Calculated properties

| Formula | Space group | Case | Theory | Result | observed |
|---|---|---|---|---|---|
| t-hafnium oxide | - | - | PBEsol | lattice constant a 3.565 Å; lattice constant c 5.144 Å; density 10.69 g/cm³; mean distance to the nearest neighbour 2.067 Å; mean distance from Hf to its 4 nearest neighbours 2.067 Å | HfO2 (phase not stated): density = 10.2 g/cm³ |
| ZrGa2-type Al2Ti | - | - | PBEsol | lattice constant a 3.903 Å; lattice constant b 12.06 Å; lattice constant c 3.975 Å; density 3.614 g/cm³; mean distance to the nearest neighbour 2.712 Å; shortest distance between two atoms 2.697 Å | a = 3.959, b = 12.094, c = 4.032 Å (diffraction, on the paper's own axes); Al2Ti (I41/amd): density = 3.512 g/cm³ (X-ray density) |
| Pb3SnO4 | I4mm | Sb-on-Sn substitution (SbSn), site fraction 1/4 | rVV10 | lattice constant a 5.689 Å; lattice constant c 9.846 Å; mean distance from the doped site to its 4 nearest neighbours 2.118 Å; change in volume per atom -1.682 % | - |
| Mg3AsSb | Pmm2 | - | PBE | lattice constant a 4.416 Å; lattice constant b 4.641 Å; lattice constant c 6.580 Å; density 3.320 g/cm³; mean distance to the nearest neighbour 2.747 Å; mean distance from Sb to its 6 nearest neighbours 2.869 Å | - |
| NbVAsP | Imm2 | - | PBE | lattice constant a 3.323 Å; lattice constant b 3.337 Å; lattice constant c 11.30 Å; density 6.618 g/cm³; mean distance to the nearest neighbour 2.500 Å; shortest distance between two atoms 2.486 Å | - |
| ordered Ga0.5Al1.5NP | Pm | Ge-on-P substitution (GeP) (next to 2 Al and 2 Ga), site fraction 1/8 | PBE | lattice constant a 5.761 Å; lattice constant b 3.440 Å; lattice constant c 6.180 Å; mean distance from the doped site to its 4 nearest neighbours 2.422 Å; change in volume per atom 0.663 % | - |
| CuCdGe | Ima2 | Bi-on-Ge substitution (BiGe), site fraction 1/8 | PBEsol | lattice constant a 5.086 Å; lattice constant b 6.365 Å; lattice constant c 6.307 Å; mean distance from the doped site to its 4 nearest neighbours 2.816 Å; change in volume per atom 3.037 % | - |
| tetragonal sodium tantalate | P4/mbm | - | LDA | lattice constant a 5.427 Å; lattice constant c 3.936 Å; density 7.219 g/cm³; mean distance to the nearest neighbour 2.067 Å; mean distance from Na to its 8 nearest neighbours 2.586 Å | a = 5.508, c = 3.882 Å (tetragonal perovskite, powder, sol-gel, 50 nm crystallites, X-ray diffraction); NaTaO3 (perovskite type, Pnma): density = 7.119 g/cm³ (X-ray cell volume) |
| MoWC | P21212 | - | PBEsol | lattice constant a 4.714 Å; lattice constant b 5.177 Å; lattice constant c 6.022 Å; density 13.19 g/cm³; mean distance to the nearest neighbour 2.090 Å; shortest distance between two atoms 2.083 Å | - |
| TaMoSe4 | - | sheet | r²SCAN | lattice constant a 3.407 Å; lattice constant b 5.911 Å; mean distance to the nearest neighbour 2.558 Å; height between the outermost atoms 3.330 Å; mean distance from Se to its 3 nearest neighbours 2.567 Å | - |
| ordered Ga0.8Al0.2Sb | Imm2 | - | r²SCAN | lattice constant a 4.352 Å; lattice constant b 21.73 Å; lattice constant c 6.139 Å | - |
| Al2PdAg | Fm-3m | - | r²SCAN | lattice constant a 6.214 Å | - |
| ordered AlTa0.25Nb0.75O4 | Immm | - | r²SCAN | lattice constant a 6.380 Å; lattice constant b 6.491 Å; lattice constant c 11.95 Å | - |
| VHf2NbC4 | Pmmm | - | r²SCAN | lattice constant a 3.182 Å; lattice constant b 4.479 Å; lattice constant c 6.353 Å | - |
| TiLiO2 | P4/mmm | N-on-O substitution (NO) (next to 4 Li and 2 Ti), site fraction 1/16 | PBE | lattice constant a 2.977 Å; lattice constant c 3.966 Å; mean distance from the doped site to its 6 nearest neighbours 2.037 Å; change in volume per atom 0.210 % | - |
| Ga4B8GeP11 | P3m1 | - | PBEsol | lattice constant a 6.704 Å; lattice constant c 8.686 Å | - |